According to PBE+U, TaMn₃RbO₉ in No. 188 has a cell volume per atom of 17.3 Å^3/atom.

According to r2SCAN+D3(BJ), titanium(IV) bromide in No. 15 (+1.2% (001) biaxial strain) has a unit-cell parameter a of 12.43 angstrom, a unit cell dimension b of 7.630 angstrom, a lattice constant c of 6.294 angstrom, a density of 4.090 g/cm³, a mean nearest-neighbor separation of 2.414 angstrom and a d_min(Ti–first shell) of 2.344 angstrom. Experimentally, unstrained TiBr4 (β, Pa-3) has a density of 3.37 g/cm³ (298 K).

At the GGA-PBE level, Zr₃ScSi₄ in No. 44 (+2% (001) biaxial strain) shows an electronic DOS in a window of about ±0.2 eV centered on the Fermi energy of 0.493 states/eV per atom, a strain energy of 11.86 meV atom⁻¹ and a mean in-plane stress (negative in compression) of 5.306 GPa.

According to DFT-LDA, B11 AgTi has a cell volume per atom of 16.0 Å^3/atom. Experiment gives AgTi (P4/mmm) a volume of 17.17 Å³/atom (diffraction).

According to GGA-PBE, scandium(III) oxide in No. 160 (+1.2% strain applied along the [112̄0] axis) has a hole effective mass (harmonic mean over directions) of 0.959 m0, a strain energy of 0.680 meV atom⁻¹ and a uniaxial stress (+ tensile, − compressive) of 1.520 GPa.

At the GGA-PBEsol level, Ti₂ZrHf₃N₆ in No. 2 (+0.8% (001) biaxial strain) (remark: doubtful: it relaxed to a cell whose proportions differ from the given one's by over 8%) shows a cell volume per atom of 10.9 Å^3/atom.

At the WC level, CsBaI3 in Pnma shows a cell volume per atom of 48.3 Å^3/atom.

According to r2SCAN+rVV10, Cd3MnS4 in Pmm2 has a magnetic moment of 0.00 Bohr magnetons per atom.

According to r²SCAN, Al₂PAs in No. 115 has a lowest optical-branch frequency at the BZ center (negative for an imaginary mode) of 94.40 cm-1.

At the PET-OMat-S (machine-learned potential) level, CaHg2As2 in I4/mmm shows a cell volume per atom of 27.8 Å^3/atom.

At the GGA-PBEsol level, AlCuNiMo in No. 47 (-0.5% (001) biaxial strain) shows a computed band-gap energy of 0.00 eV.

According to WC, sc arsenic (remark: doubtful) has an electronic DOS in a window of about ±0.2 eV centered on the Fermi energy of 0.424 states/eV per atom.

According to GGA-PBE, NiPtCs₄H₄ in No. 123 has an electron effective mass m* of 0.43 m0.

At the GGA-PBEsol level, PdPtSe₂S₂ in No. 14 (remark: doubtful: the k-points may have missed a band edge, or a crossing of bands) shows an electron effective mass m* of 0.61 m0.

According to MACE-MPA-0 (machine-learned potential), MnTa₃S₆ in No. 193 has a bulk modulus K of 50 GPa.

According to SevenNet-l3i5 (machine-learned potential), Ge₅Sn in No. 10 has an enthalpy of formation of 0.02 eV per atom.

At the DFT-LDA level, CoI2 in P-3m1 shows an electronic DOS in a window of about ±0.2 eV centered on the Fermi energy of 0.903 states/eV per atom, a ⟨vF⟩ of 2.312 10⁵ m/s, a degree of spin polarisation around EF of 88.09 %, a highest spin moment of any atom of 0.849 μ_B, an isotropic shear modulus μ (Hill approximation) of 23.02 GPa and a Hill-averaged Young's modulus of 58.89 GPa.

At the GGA-PBEsol level, ZrNbCrN3 in Imm2 (-0.75% biaxial strain in the (001) plane) shows a computed band-gap energy of 0.00 eV.

According to GGA-PBEsol, K₂SbNbO₆ in No. 25 has an enthalpy of formation of -2.14 eV per atom.

At the r²SCAN level, SiSn in P3m1 shows a cell volume per atom of 27.1 Å^3/atom.

At the HSE06@PBE level, ZnHg₂Te₃ in No. 5 shows a computed minimum direct energy gap of 1.188 eV.

According to EAM (force field), Al₆WTi in No. 123 (remark: doubtful: it relaxed to a cell whose proportions differ from the given one's by over 8%) has a cell volume per atom of 16.8 Å^3/atom.

At the GGA-PBEsol level, Co₆TiGe₆ in No. 191 (-4.5% (0001) biaxial strain) shows an electronic DOS in a window of about ±0.4 eV centered on the Fermi energy of 0.788 states/eV per atom and a mean in-plane stress (negative in compression) of -21.08 GPa.

According to HSE06@PBE, ZnSn3O4 in P4mm (at 1 GPa) has a computed band-gap energy of 1.43 eV.